Calculated properties

Formula & Space group & Method & Remark & Result & experimental value \\
\hline
Ac5Nb2O12 & C2/m & HSE06 & - & calculated direct band gap 1.89 eV & - \\
monoclinic Ca2Ag3TaO6 & C2/m & HSE06 & - & calculated direct band gap 3.26 eV; calculated band gap with SOC 3.21 eV; calculated smallest direct gap including spin–orbit coupling (SOC) 3.24 eV & - \\
Rb2LiCrCl6 & P-3m1 & HSE06 & - & calculated direct band gap 4.20 eV & - \\
orthorhombic NiSbO4 & Imma & r2SCAN+U & - & calculated direct band gap 1.10 eV; calculated band gap with SOC 0.76 eV & - \\
monoclinic Ag3Cd2PuO6 & C2/m & r2SCAN+U & - & calculated direct band gap 1.16 eV; calculated band gap with SOC 1.25 eV & - \\
rock-salt NaI & - & HSE06 & - & calculated direct band gap 4.78 eV; calculated band gap with SOC 4.42 eV; calculated smallest direct gap including spin–orbit coupling (SOC) 4.42 eV & band gap 5.9 eV (at an uncertain temperature), band gap 5.96 eV (from Wannier series limit, n=1 and 2 lines, optical exciton series) \\
tetragonal Ba2ScO3Cl & P4/nmm & HSE06 & - & calculated direct band gap 5.22 eV; calculated band gap with SOC 4.95 eV & - \\
beta-MnB4O7 & - & HSE06 & - & calculated direct band gap 6.57 eV & - \\
tetragonal Cs4RbPu3O12 & I4/mmm & HSE06 & - & calculated direct band gap 2.20 eV & - \\
rhombohedral PbZrO3 & R-3c & GW (G0W0@r2SCAN) & - & calculated direct band gap 4.10 eV; Z factor at the valence band edge 0.76; quasiparticle residue at the bottom of the conduction band 0.82; calculated band gap with SOC 3.72 eV; calculated smallest direct gap including spin–orbit coupling (SOC) 3.72 eV & - \\
triclinic KCu2VCl8 & P-1 & HSE06 & - & calculated direct band gap 0.86 eV & - \\
monoclinic PmTb3S6 & P21/m & HSE06 & 4f levels left out & calculated direct band gap 1.83 eV & - \\
monoclinic C4H3BrN2 & P21/c & HSE06 & - & calculated direct band gap 4.50 eV; calculated band gap with SOC 4.50 eV & - \\
PaTiI6 & P-31m & HSE06 & - & calculated direct band gap 2.12 eV & - \\
wurtzite AlN & P63mc & HSE06 & - & calculated direct band gap 5.60 eV; calculated band gap with SOC 5.60 eV & band gap 6.2 eV (wurtzite, 298 K) \\
C16H18Cl2O2Sn & P-1 & HSE06 & - & calculated direct band gap 4.34 eV; calculated band gap with SOC 4.25 eV; calculated smallest direct gap including spin–orbit coupling (SOC) 4.35 eV & - \\